First-principles data

Within Boltzmann equation in r²SCAN, BiAl2S4 (P4/nnc) is found to have a ratio of coherence conductivity κ_c to total lattice thermal conductivity κ_L at 300 K (BTE with the r2SCAN functional) of 5.00 %, a highest-to-lowest directional ratio of lattice thermal conductivity κ_l at 300 K obtained by solving the BTE with r2SCAN force constants of 2.06, a smallest eigenvalue of the κ_L tensor at 300 K (r2SCAN-BTE) of 4.02 W/mK, a mean fractional phonon linewidth at T = 300 K from r²SCAN Boltzmann transport calculations of 1.50 %, a directionally averaged lattice thermal conductivity κ_L at 300 K from the r2SCAN phonon BTE of 5.44 W/mK and an average lattice thermal conductivity at 300 K for a grain size of 20 nm (r2SCAN) of 1.88 W/mK.
Within Boltzmann equation in r²SCAN, Cu3AsSe3S (Cm) is found to have a ratio of coherence conductivity κ_c to total lattice thermal conductivity κ_L at 300 K (BTE with the r2SCAN functional) of 2.90 % and a mean fractional phonon linewidth at T = 300 K from r²SCAN Boltzmann transport calculations of 3.32 %.
Be2SnSiP4 (I-4) was studied in Boltzmann equation in r²SCAN, where its ratio of coherence conductivity κ_c to total lattice thermal conductivity κ_L at 300 K (BTE with the r2SCAN functional) equals 0.19 %, its highest-to-lowest directional ratio of lattice thermal conductivity κ_l at 300 K obtained by solving the BTE with r2SCAN force constants equals 1.25, its smallest eigenvalue of the κ_L tensor at 300 K (r2SCAN-BTE) equals 36.87 W/mK, its mean phonon Γ/ω (r2SCAN, 300 K) equals 0.3 % and its r2SCAN direction-averaged lattice thermal conductivity κ_L at 300 K equals 43.1 W/mK.
PbSb2O6-type CaSb2O6 (P-31m) was studied in Boltzmann equation in r²SCAN, where its ratio of coherence conductivity κ_c to total lattice thermal conductivity κ_L at 300 K (BTE with the r2SCAN functional) equals 1.65 %, its highest-to-lowest directional ratio of lattice thermal conductivity κ_l at 300 K obtained by solving the BTE with r2SCAN force constants equals 2.72, its r2SCAN phonon thermal conductivity κ_ph in the direction of poorest heat conduction at 300 K equals 6.12 W/mK, its mean fractional phonon linewidth at T = 300 K from r²SCAN Boltzmann transport calculations equals 0.85 % and its directionally averaged lattice thermal conductivity κ_L at 300 K from the r2SCAN phonon BTE equals 13.15 W/mK.
BaIrO4 (P-1) was studied in Boltzmann equation in r²SCAN, where its ratio of coherence conductivity κ_c to total lattice thermal conductivity κ_L at 300 K (BTE with the r2SCAN functional) equals 11.94 % and its mean fractional phonon linewidth at T = 300 K from r²SCAN Boltzmann transport calculations equals 3.93 %.
β-Ga2O3 was studied in Boltzmann equation in r²SCAN, where its ratio of coherence conductivity κ_c to total lattice thermal conductivity κ_L at 300 K (BTE with the r2SCAN functional) equals 1.76 %, its lattice thermal conductivity anisotropy κ_max/κ_min at 300 K (r2SCAN) equals 1.65, its r2SCAN phonon thermal conductivity κ_ph in the direction of poorest heat conduction at 300 K equals 13.49 W/mK, its mean phonon Γ/ω (r2SCAN, 300 K) equals 1.3 % and its directionally averaged lattice thermal conductivity κ_L at 300 K from the r2SCAN phonon BTE equals 17.52 W/mK. Experimentally, Ga2O3 (C2/m) has a thermal conductivity of 21 W/(m K) (β).
Pr2CF2 (P-3m1) was studied in Boltzmann equation in r²SCAN+rVV10, where its ratio of coherence conductivity κ_c to total lattice thermal conductivity κ_L at 300 K (BTE with the r2SCAN functional) equals 3.73 %, its highest-to-lowest directional ratio of lattice thermal conductivity κ_l at 300 K obtained by solving the BTE with r2SCAN force constants equals 1.08, its smallest eigenvalue of the κ_L tensor at 300 K (r2SCAN-BTE) equals 5.50 W/mK, its mean fractional phonon linewidth at T = 300 K from r²SCAN Boltzmann transport calculations equals 2.76 % and its direction-averaged lattice thermal conductivity κ_L at 300 K from dispersion-corrected r2SCAN equals 5.8 W/mK.
SrY2S4 (Pnma) was studied in Boltzmann equation in r²SCAN, where its ratio of coherence conductivity κ_c to total lattice thermal conductivity κ_L at 300 K (BTE with the r2SCAN functional) equals 10.00 %, its highest-to-lowest directional ratio of lattice thermal conductivity κ_l at 300 K obtained by solving the BTE with r2SCAN force constants equals 2.70, its smallest eigenvalue of the κ_L tensor at 300 K (r2SCAN-BTE) equals 1.47 W/mK, its mean fractional phonon linewidth at T = 300 K from r²SCAN Boltzmann transport calculations equals 1.90 % and its r2SCAN direction-averaged lattice thermal conductivity κ_L at 300 K equals 2.5 W/mK.
Zr6CI12 (R-3) was studied in Boltzmann equation in r²SCAN, where its ratio of coherence conductivity κ_c to total lattice thermal conductivity κ_L at 300 K (BTE with the r2SCAN functional) equals 12.33 %, its lattice thermal conductivity anisotropy κ_max/κ_min at 300 K (r2SCAN) equals 1.5, its r2SCAN phonon thermal conductivity κ_ph in the direction of poorest heat conduction at 300 K equals 0.37 W/mK, its mean phonon Γ/ω (r2SCAN, 300 K) equals 1.8 % and its directionally averaged lattice thermal conductivity κ_L at 300 K from the r2SCAN phonon BTE equals 0.49 W/mK.
Ba2Ga2O5 (Pbca) was studied in Boltzmann equation in r²SCAN, where its ratio of coherence conductivity κ_c to total lattice thermal conductivity κ_L at 300 K (BTE with the r2SCAN functional) equals 25.39 % and its mean phonon Γ/ω (r2SCAN, 300 K) equals 2.7 %.
chalcopyrite BeGeP2 was studied in Boltzmann equation in r²SCAN, where its ratio of coherence conductivity κ_c to total lattice thermal conductivity κ_L at 300 K (BTE with the r2SCAN functional) equals 0.34 %, its lattice thermal conductivity anisotropy κ_max/κ_min at 300 K (r2SCAN) equals 1.05, its r2SCAN phonon thermal conductivity κ_ph in the direction of poorest heat conduction at 300 K equals 66.4 W/mK, its mean phonon Γ/ω (r2SCAN, 300 K) equals 0.2 % and its directionally averaged lattice thermal conductivity κ_L at 300 K from the r2SCAN phonon BTE equals 67.57 W/mK.
olivine-type Lu2ZnS4 was studied in Boltzmann equation in r²SCAN, where its ratio of coherence conductivity κ_c to total lattice thermal conductivity κ_L at 300 K (BTE with the r2SCAN functional) equals 3.52 %, its highest-to-lowest directional ratio of lattice thermal conductivity κ_l at 300 K obtained by solving the BTE with r2SCAN force constants equals 1.35, its smallest eigenvalue of the κ_L tensor at 300 K (r2SCAN-BTE) equals 3.85 W/mK, its mean fractional phonon linewidth at T = 300 K from r²SCAN Boltzmann transport calculations equals 1.96 %, its directionally averaged lattice thermal conductivity κ_L at 300 K from the r2SCAN phonon BTE equals 4.73 W/mK and its average lattice thermal conductivity at 300 K for a grain size of 20 nm (r2SCAN) equals 1.15 W/mK.
Within Boltzmann equation in r²SCAN, K3Cu3P2 (R-3m) is found to have a ratio of coherence conductivity κ_c to total lattice thermal conductivity κ_L at 300 K (BTE with the r2SCAN functional) of 14.73 %, a lattice thermal conductivity anisotropy κ_max/κ_min at 300 K (r2SCAN) of 1.18, a r2SCAN phonon thermal conductivity κ_ph in the direction of poorest heat conduction at 300 K of 1.06 W/mK, a mean phonon Γ/ω (r2SCAN, 300 K) of 3.8 % and a directionally averaged lattice thermal conductivity κ_L at 300 K from the r2SCAN phonon BTE of 1.18 W/mK.
Within Boltzmann equation in r²SCAN, SmVO4 (I41/amd) is found to have a ratio of coherence conductivity κ_c to total lattice thermal conductivity κ_L at 300 K (BTE with the r2SCAN functional) of 3.45 %, a lattice thermal conductivity anisotropy κ_max/κ_min at 300 K (r2SCAN) of 1.28, a r2SCAN phonon thermal conductivity κ_ph in the direction of poorest heat conduction at 300 K of 8.14 W/mK, a mean phonon Γ/ω (r2SCAN, 300 K) of 1.9 % and a directionally averaged lattice thermal conductivity κ_L at 300 K from the r2SCAN phonon BTE of 8.89 W/mK.
orthorhombic LaLuO3 was studied in Boltzmann equation in r²SCAN, where its ratio of coherence conductivity κ_c to total lattice thermal conductivity κ_L at 300 K (BTE with the r2SCAN functional) equals 16.13 %, its highest-to-lowest directional ratio of lattice thermal conductivity κ_l at 300 K obtained by solving the BTE with r2SCAN force constants equals 1.05, its smallest eigenvalue of the κ_L tensor at 300 K (r2SCAN-BTE) equals 2.79 W/mK, its mean fractional phonon linewidth at T = 300 K from r²SCAN Boltzmann transport calculations equals 4.11 % and its r2SCAN direction-averaged lattice thermal conductivity κ_L at 300 K equals 2.86 W/mK.
Within Boltzmann equation in r²SCAN, ordered Ge0.75Si0.25O2 (P3_221) is found to have a ratio of coherence conductivity κ_c to total lattice thermal conductivity κ_L at 300 K (BTE with the r2SCAN functional) of 10.00 %, a highest-to-lowest directional ratio of lattice thermal conductivity κ_l at 300 K obtained by solving the BTE with r2SCAN force constants of 2.40, a smallest eigenvalue of the κ_L tensor at 300 K (r2SCAN-BTE) of 3.62 W/mK, a mean phonon Γ/ω (r2SCAN, 300 K) of 1.6 % and a directionally averaged lattice thermal conductivity κ_L at 300 K from the r2SCAN phonon BTE of 5.31 W/mK.
Within Boltzmann equation in r²SCAN+rVV10, CuPt-ordered In0.5Ga0.5P (R3m) is found to have a ratio of coherence conductivity κ_c to total lattice thermal conductivity κ_L at 300 K (BTE with the r2SCAN functional) of 0.20 %, a highest-to-lowest directional ratio of lattice thermal conductivity κ_l at 300 K obtained by solving the BTE with r2SCAN force constants of 1.11, a smallest eigenvalue of the κ_L tensor at 300 K (r2SCAN-BTE) of 41.60 W/mK, a mean fractional phonon linewidth at T = 300 K from r²SCAN Boltzmann transport calculations of 0.46 % and a direction-averaged lattice thermal conductivity κ_L at 300 K from dispersion-corrected r2SCAN of 44.7 W/mK.
Within Boltzmann equation in r²SCAN, ScNbN2 (P63/mmc) is found to have a ratio of coherence conductivity κ_c to total lattice thermal conductivity κ_L at 300 K (BTE with the r2SCAN functional) of 0.13 % and a mean fractional phonon linewidth at T = 300 K from r²SCAN Boltzmann transport calculations of 0.36 %.
CuGaSnSe4 (I-4) was studied in Boltzmann equation in r²SCAN, where its ratio of coherence conductivity κ_c to total lattice thermal conductivity κ_L at 300 K (BTE with the r2SCAN functional) equals 1.05 %, its highest-to-lowest directional ratio of lattice thermal conductivity κ_l at 300 K obtained by solving the BTE with r2SCAN force constants equals 1.23, its smallest eigenvalue of the κ_L tensor at 300 K (r2SCAN-BTE) equals 4.95 W/mK, its mean fractional phonon linewidth at T = 300 K from r²SCAN Boltzmann transport calculations equals 1.33 % and its directionally averaged lattice thermal conductivity κ_L at 300 K from the r2SCAN phonon BTE equals 5.32 W/mK.
LaTa3O9 (P21/m) was studied in Boltzmann equation in r²SCAN, where its ratio of coherence conductivity κ_c to total lattice thermal conductivity κ_L at 300 K (BTE with the r2SCAN functional) equals 25.62 %, its lattice thermal conductivity anisotropy κ_max/κ_min at 300 K (r2SCAN) equals 1.51, its r2SCAN phonon thermal conductivity κ_ph in the direction of poorest heat conduction at 300 K equals 1.20 W/mK, its mean phonon Γ/ω (r2SCAN, 300 K) equals 3.7 % and its directionally averaged lattice thermal conductivity κ_L at 300 K from the r2SCAN phonon BTE equals 1.51 W/mK.
Mg2ZnO3 (P-3m1) was studied in Boltzmann equation in r²SCAN, where its ratio of coherence conductivity κ_c to total lattice thermal conductivity κ_L at 300 K (BTE with the r2SCAN functional) equals 3.99 %, its highest-to-lowest directional ratio of lattice thermal conductivity κ_l at 300 K obtained by solving the BTE with r2SCAN force constants equals 1.63, its smallest eigenvalue of the κ_L tensor at 300 K (r2SCAN-BTE) equals 8.80 W/mK, its mean fractional phonon linewidth at T = 300 K from r²SCAN Boltzmann transport calculations equals 1.92 %, its directionally averaged lattice thermal conductivity κ_L at 300 K from the r2SCAN phonon BTE equals 12.47 W/mK and its average lattice thermal conductivity at 300 K for a grain size of 20 nm (r2SCAN) equals 6.45 W/mK.
beta-BeO was studied in Boltzmann equation in r²SCAN, where its ratio of coherence conductivity κ_c to total lattice thermal conductivity κ_L at 300 K (BTE with the r2SCAN functional) equals 0.16 %, its lattice thermal conductivity anisotropy κ_max/κ_min at 300 K (r2SCAN) equals 1.84, its r2SCAN phonon thermal conductivity κ_ph in the direction of poorest heat conduction at 300 K equals 160.8 W/mK, its mean phonon Γ/ω (r2SCAN, 300 K) equals 0.3 % and its directionally averaged lattice thermal conductivity κ_L at 300 K from the r2SCAN phonon BTE equals 206.08 W/mK. Measurements on BeO (P63mc) find a thermal conductivity of 370 W/(m K) (300 K).
Within Boltzmann equation in r²SCAN+rVV10, CdZn2Se3 (Cc) is found to have a ratio of coherence conductivity κ_c to total lattice thermal conductivity κ_L at 300 K (BTE with the r2SCAN functional) of 2.71 %, a highest-to-lowest directional ratio of lattice thermal conductivity κ_l at 300 K obtained by solving the BTE with r2SCAN force constants of 1.14, a smallest eigenvalue of the κ_L tensor at 300 K (r2SCAN-BTE) of 5.48 W/mK, a mean fractional phonon linewidth at T = 300 K from r²SCAN Boltzmann transport calculations of 1.65 % and a direction-averaged lattice thermal conductivity κ_L at 300 K from dispersion-corrected r2SCAN of 5.82 W/mK.
MgHgSi2P4 (I-4) was studied in Boltzmann equation in r²SCAN, where its ratio of coherence conductivity κ_c to total lattice thermal conductivity κ_L at 300 K (BTE with the r2SCAN functional) equals 1.66 %, its highest-to-lowest directional ratio of lattice thermal conductivity κ_l at 300 K obtained by solving the BTE with r2SCAN force constants equals 1.10, its smallest eigenvalue of the κ_L tensor at 300 K (r2SCAN-BTE) equals 6.70 W/mK, its mean fractional phonon linewidth at T = 300 K from r²SCAN Boltzmann transport calculations equals 1.17 % and its r2SCAN direction-averaged lattice thermal conductivity κ_L at 300 K equals 7.16 W/mK.